{"formula": "NiCuAl3(11-20)", "sg": "No. 156", "case": "6.1 Å slab", "xc": "DFT (PBE)", "remark": "doubtful: it includes the strain energy of another functional's geometry", "specific surface energy [J/m²]": 1.35}
{"formula": "Se2S", "sg": "No. 5", "xc": "PBE+D3(BJ)", "density [g/cm3]": 4.470, "mean NN distance [angstrom]": 2.274, "average distance from Se to its 2 nearest neighbors [angstrom]": 2.355, "average distance from S to its 2 nearest neighbors [angstrom]": 2.274}
{"formula": "Au2O3", "sg": "Fdd2", "case": "(010) surface, 12.8 Å film", "xc": "HSE06@PBE", "remark": "doubtful: the step to a band edge, which was taken from another method's bands, may not hold here", "ionization potential [eV]": 7.54}
{"formula": "La3In4Cl", "sg": "No. 140", "xc": "MACE-MPA-0 (machine-learned potential)", "formation energy from the elements [eV per atom]": -0.87}
{"formula": "LaPd2Sb2(100)", "sg": "No. 129", "case": "7.0 Å slab", "xc": "DFT (PBE)", "mean NN distance [angstrom]": 2.782, "film thickness t from the outermost nuclear positions [angstrom]": 5.391, "minimum distance between any two atoms [angstrom]": 2.582}
{"formula": "SnO2(010)", "sg": "No. 61", "case": "4.8 Å slab", "xc": "DFT (PBEsol)", "theoretical Eg (direct) [eV]": 2.434, "experiment": "SnO2 (P42/mnm): band gap = 3.7 eV (n-type)"}
{"formula": "ScN", "case": "(110) slab, thickness ≈ 10 Å, Ta substituted for the outermost Sc", "xc": "DFT-LDA", "theoretical band gap [eV]": 0.00}
{"formula": "CoRu3Si8", "sg": "Pm-3m", "xc": "r2SCAN meta-GGA", "theoretical band gap [eV]": 0.00}
{"formula": "HfVSi2Ge2", "sg": "No. 22", "xc": "DFT (PBEsol)", "density of states within about 0.4 eV of the Fermi energy [states/eV per atom]": 0.351, "excess enthalpy over a mechanical mixture of F222 VSiGe and F222 HfSiGe [meV atom⁻¹]": 54.76}
{"formula": "CoSbS(001)", "sg": "No. 198", "case": "5.8 Å slab", "xc": "DFT (PBEsol)", "ionization potential [eV]": 4.48}
{"formula": "Cs2TiF6", "sg": "No. 164", "case": "oxygen incorporated on the fluorine sublattice, 8.33% O-doped", "xc": "HSE06 hybrid DFT", "remark": "doubtful", "theoretical maximum gap around the Fermi energy [eV]": 3.421}
{"formula": "AgCuAl2", "sg": "Cm", "case": "(010) surface, 8.9 Å film", "xc": "DFT (PBE)", "E_vac − EF [eV]": 4.36}
{"formula": "LiNbO3-type MgSiO3", "xc": "DFT (PBEsol)", "incompressibility [GPa]": 233, "experiment": "MgSiO3 (ilmenite): bulk modulus = 212 GPa (isothermal)"}
{"formula": "Li2AuGa(110)", "sg": "No. 216", "case": "6.5 Å slab", "xc": "DFT (PBEsol)", "density of states within about 0.2 eV of the Fermi energy [states/eV per atom]": 0.380}
{"formula": "MoS2", "case": "neutral missing sulfur atom in a sheet, in-plane biaxial strain ε = +1.2%, 36-atom cell, S-rich limit", "xc": "PET-OMat-S (machine-learned potential)", "formation energy [eV]": 2.87}
{"formula": "PtCu2(100)", "sg": "No. 139", "case": "6.9 Å slab", "xc": "DFT (PBEsol)", "specific surface energy [J/m²]": 2.14}
{"formula": "Zn2Al5", "sg": "No. 12", "case": "neutral antisite zinc on the aluminum sublattice (next to 10 Al and 2 Zn), 35 atoms per supercell", "xc": "DFT (PBEsol)", "density of states within about 0.4 eV of the Fermi energy [states/eV per atom]": 0.385}
{"formula": "corundum-type In2O3", "sg": "No. 167", "case": "neutral missing oxygen atom, 30-atom supercell, O-rich conditions", "xc": "DFT-LDA", "remark": "doubtful: it includes the strain energy of another functional's geometry", "formation energy [eV]": 4.29}
{"formula": "NiFe", "case": "(110) slab, approximately 10 Å thick", "xc": "DFT (PBEsol)", "density of states within about 0.2 eV of the Fermi energy [states/eV per atom]": 0.870, "maximum atom-resolved spin moment [μ_B]": 2.921}
{"formula": "TiTaSi4", "sg": "No. 5", "case": "arsenic incorporated on the silicon sublattice (site 1 of 4), 1-in-20 replacement", "xc": "r2SCAN meta-GGA", "density of states within about 0.4 eV of the Fermi energy [states/eV per atom]": 0.419}
{"formula": "GeSb2Se2Te2", "sg": "No. 160", "case": "atomically thin sheet, 2-layer slab", "xc": "rev-vdW-DF2", "remark": "doubtful", "ionization potential [eV]": 5.25}
{"formula": "marcasite-type OsSb2(100)", "case": "14.9 Å slab", "xc": "HSE06 hybrid DFT", "theoretical band gap [eV]": 0.00, "experiment": "bulk OsSb2 (Pnnm): band gap = 0.21 eV (powder, 298 K, diffuse reflectance)"}
{"formula": "SnSiGe4C6", "sg": "Cm", "xc": "GFN1-xTB (tight binding)", "me* [m_0]": 0.41}
{"formula": "Ag", "sg": "Fm-3m", "xc": "DFT (PBEsol)", "density of states within about 0.4 eV of the Fermi energy [states/eV per atom]": 0.277, "direction-averaged Drude plasma frequency [eV]": 9.226, "direction-averaged ρλ [10⁻¹⁶ Ω m²]": 8.323, "experiment": "plasma energy = 9.2 eV (Drude plasma energy)"}
{"formula": "rutile VO2", "sg": "P42/mnm", "case": "(001) surface, 7.0 Å film", "xc": "AM05", "density of states within about 0.2 eV of the Fermi energy [states/eV per atom]": 0.507, "electron spin polarization in an energy window around EF [%]": 69.63, "maximum atom-resolved spin moment [μ_B]": 0.657}
{"formula": "VNbO4(110)", "sg": "No. 109", "case": "4.7 Å slab", "xc": "WC", "net magnetic moment μ [μ_B/atom]": 0.33}
{"formula": "Al4SiO8(001)", "sg": "No. 12", "case": "7.4 Å slab", "xc": "RPBE", "electron affinity [eV]": 3.94}
{"formula": "Mg2InB6", "sg": "No. 65", "xc": "DFT (PBEsol)", "density of states within about 0.4 eV of the Fermi energy [states/eV per atom]": 0.185}
{"formula": "Cd2ZnTe3(100)", "sg": "No. 119", "case": "9.0 Å slab", "xc": "DFT (PBEsol)", "mean NN distance [angstrom]": 2.681, "film thickness t from the outermost nuclear positions [angstrom]": 7.273, "minimum distance between any two atoms [angstrom]": 2.584}
{"formula": "TiHfCN", "sg": "No. 99", "case": "zirconium incorporated on the hafnium sublattice (next to 4 C and 2 N), 12.5% Zr-doped", "xc": "r²SCAN+rVV10", "density of states within about 0.4 eV of the Fermi energy [states/eV per atom]": 0.246}
{"formula": "Co2AlSi2(11-20)", "sg": "No. 164", "case": "7.8 Å slab", "xc": "DFT (PBE)", "density of states within about 0.2 eV of the Fermi energy [states/eV per atom]": 0.546}
{"formula": "BeF2", "sg": "P6222", "case": "Ga substituting for Be, 1 in 9", "xc": "DFT (PBEsol)", "remark": "doubtful", "maximum atom-resolved spin moment [μ_B]": 0.160}